Compound, Symmetry, Case, experiment, Theory, Remark, Result
Pb2SbPO6, Fm-3m, -, -, DFT (PBE), -, cell volume per atom 13.0 Å³/atom
ordered PbS0.5Te0.5, R-3m, -, -, DFT (LDA), -, single-crystal elastic constant C33 79.77 GPa; single-crystal elastic constant C44 52.62 GPa; Hill-averaged Poisson ratio 0.254; aggregate compressional wave velocity VP 3.438 km s⁻¹; transverse sound velocity vt of the polycrystalline aggregate 1.975 km s⁻¹; θD from the mean sound velocity 214.9 K
FeOCl, P2/c, uniaxial strain ε = -1% along [100], -, rVV10, -, net spin moment 0.00 μB per atom
HfMoN2, P-3m1, (0001) in-plane biaxial strain of +3%, -, DFT (PBE), doubtful, N(E) within ~0.2 eV of EF 0.384 states/eV per atom; average electron speed at the Fermi level 3.249 10⁵ m/s
ordered WS1.25Se0.75, P3m1, -, -, PBE+D3(BJ), -, cell volume per atom 18.3 Å³/atom
AlSb, F-43m, +1% biaxial strain in the (001) plane, unstrained AlSb (F-43m): electron mass 0.3 m_e (approximate), PW91, doubtful: the result may have an error that comes from the set-up or the analysis, electron effective mass m* 0.33 m₀
PtSi, P63/mmc, at p = 12 GPa, PtSi (Pnma) at ambient pressure: volume 14.79 Å³/atom (diffraction), PET-MAD-S 1.6 (machine-learned potential), -, cell volume per atom 14.9 Å³/atom
Cs3ZnCl5, I4/mcm, uniaxial strain ε = +0.5% along [100], -, DFT (PBEsol), -, electron effective mass m* 0.42 m₀